Simulation summary

- silica (P6₂22), -1% biaxial strain in the (10-10) plane: non-SCC DFTB (tight binding) strain energy 1.765 meV per atom, average of the two in-plane principal stresses (tension taken as positive) -2.180 GPa
- Ga2B4N5P (P3m1), on the lattice of Al2B4N5P: r2SCAN+rVV10 density of states within about 0.4 eV of the Fermi energy 0.168 states/eV per atom
- ordered Ta₀.₅Nb₀.₅Ru (I4/mmm), at 10 GPa: PBE density of states within about 0.2 eV of the Fermi energy 1.062 states/eV per atom, ⟨v_F⟩ 4.223 10⁵ m/s
- Cs2TeBrF6 (Fm-3m): r2SCAN density of states within about 0.2 eV of the Fermi energy 0.405 states/eV per atom
- LaLuNb₂O₈ (C2): MACE-MPA-0+D3(BJ) (machine-learned potential) cell volume per atom 12.9 Å3/atom
- Ni₇Al₂Sn₂ (P6̄m2): PBEsol density of states within about 0.4 eV of the Fermi energy 0.600 states/eV per atom
- GeSi (Fm-3m): PBEsol bulk modulus B 92 GPa
- InGaAlSb₃ (P3m1): rSCAN cell volume per atom 31.2 Å3/atom
- Al₂BN₃, 2D sheet, +1% biaxial strain in its plane: PBE+D3 EA 1.72 eV
- ordered LuAl₀.₅Ga₀.₅O₃ (Cm): MACE-MPA-0 (machine-learned potential) (remark: without LO-TO splitting) maximum zone-center phonon frequency (no LO-TO splitting) 725 1/cm
- Fe3Ni3O8 (Imm2), +1.6% uniaxial strain along [001]: PBEsol (remark: doubtful) density of states within about 0.4 eV of the Fermi energy 0.583 states/eV per atom, degree of spin polarisation around E_F -85.68 %, maximum local spin moment 3.139 Bohr magnetons, strain energy 1.053 meV per atom, uniaxial stress (+ tensile, − compressive) 2.005 GPa
- Sr₂ZrRuO₆ (I4/m): PBE magnetic moment per atom 0.20 Bohr magnetons per atom
- BaTaPO₂ (P4/mmm): TPSS cell volume per atom 17.3 Å3/atom
- Al4Ga3As7 (R3m): MACE-MPA-0 (machine-learned potential) cell volume per atom 23.5 Å3/atom
- In₃PAs₂ (Pmm2), -1% biaxial strain in the (001) plane: rev-vdW-DF2 calculated VBM–CBM gap 0.00 eV [measured: unstrained In3PAs2 (alloy, F-43m): band gap = 0.7 eV (0 K, transmission edge and photoluminescence)]
- C15 HfZn₂: PBEsol electronic density of states at the Fermi level N(E_F) 1.424 states/eV per atom, polycrystalline shear modulus in the Voigt-Reuss-Hill approximation 72.27 GPa, VRH-averaged elastic modulus E 183.0 GPa, elastic stiffness coefficient c11 223.2 GPa, elastic stiffness coefficient c12 83.76 GPa, elastic stiffness coefficient c44 74.00 GPa